First-principles data

crystal & symmetry & case & experiment & functional & remark & total (electronic + ionic) dielectric constant \\
\hline
4H-ZnS & P63mc & P63mc starting geometry & ZnS (phase not stated): static permittivity = 8.7 (polycrystal, 298 K, DC) & PBE & - & 9 \\
ordered MoSe1.5Te0.5 & P3m1 & -0.75% equibiaxial strain in (0001) & - & PBE+D3(BJ) & doubtful & 16 \\
ordered In0.25Ga0.25Al0.5N & P3m1 & +3% [0001] uniaxial strain, lateral dimensions fixed & - & PBE & doubtful & 11 \\
ordered AlP0.75As0.25 & R3m & sheared by +1.5% between the [0001] and [11-20] axes & - & PBE & - & 11 \\
α-cristobalite GeO2 & - & ε_[110] = +1%, uniaxial & unstrained GeO2 (P42/mnm): static permittivity = 14.5 (single crystal, in the basal plane, infrared reflectance) & PBEsol & - & 6 \\
wurtzite AlSb & - & sheared by +4.5% between the [1-100] and [0001] axes & unstrained AlSb (zincblende, F-43m): static permittivity = 11 & PBEsol & doubtful & 13 \\
BaF2 & Fm-3m & lattice fixed to that of SrF2 & unstrained BaF2 (fluorite, Fm-3m): static permittivity = 7.33 & PBE & - & 6 \\
α-PbF2 & Pnma & +1.2% equibiaxial strain in (001) & unstrained PbF2 (cubic, Fm-3m): static permittivity = 29.3 (temperature doubtful, printed as about 20 K) & PBEsol & - & 41 \\
SiC & P3m1 & +3.38% shear strain between [0001] and [1-100] & unstrained SiC (hexagonal (α), P63mc): static permittivity = 10 & PBEsol & - & 11 \\
ordered KCl0.75Br0.25 & R-3m & - & - & PBEsol & - & 5 \\
hexagonal GaP & - & - & GaP (cubic, F-43m): static permittivity = 11 & PBE & doubtful & 13 \\
YAlO3 & R-3c & - & YAlO3 (phase not stated): static permittivity = 16 (77 K, at 10 GHz) & PBEsol & doubtful & 56 \\
tetragonal ZrO2 & - & - & static permittivity = 26 (tetragonal, ceramic, 298 K, at 100 kHz) & PBEsol & - & 50 \\
ordered Mg0.75Zn0.25O & Pm-3m & sheared by +1.5% between the [001] and [110] axes & - & r²SCAN & - & 12 \\
ZrPbO3 & P4mm & lattice fixed to that of PbTiO3 & unstrained ZrPbO3 (Pbam): static permittivity = 200 (ceramic, at 1 MHz) & PBEsol & - & 106 \\
B1 CsBr & - & - & CsBr (Pm-3m): static permittivity = 6.67 & PBE & - & 6 \\
wurtzite GaN & P63mc & - & static permittivity = 9 (300 K) & PBEsol & - & 10 \\
LaMg2SbO6 & R-3 & - & - & PBEsol & - & 16 \\
Zr2N2S & P63/mmc & - & - & LDA & - & 22 \\
BaSrMgTeO6 & F-43m & - & - & PBEsol & - & 19 \\
ordered CuIn0.5Ga0.5O2 & P-3m1 & - & - & PBE & doubtful & 10 \\
cubic perovskite ZrBaO3 & - & -2% equibiaxial strain in (111) & unstrained ZrBaO3 (perovskite, Pm-3m): static permittivity = 43 (298 K) & PBE & - & 65 \\
ordered In0.5Al0.5P & P3m1 & +2% biaxial strain parallel to (11-20), zero out-of-plane strain & - & PBEsol & doubtful & 12 \\
B3 BeS & - & - & - & PBEsol+D3(BJ)-ATM & - & 7 \\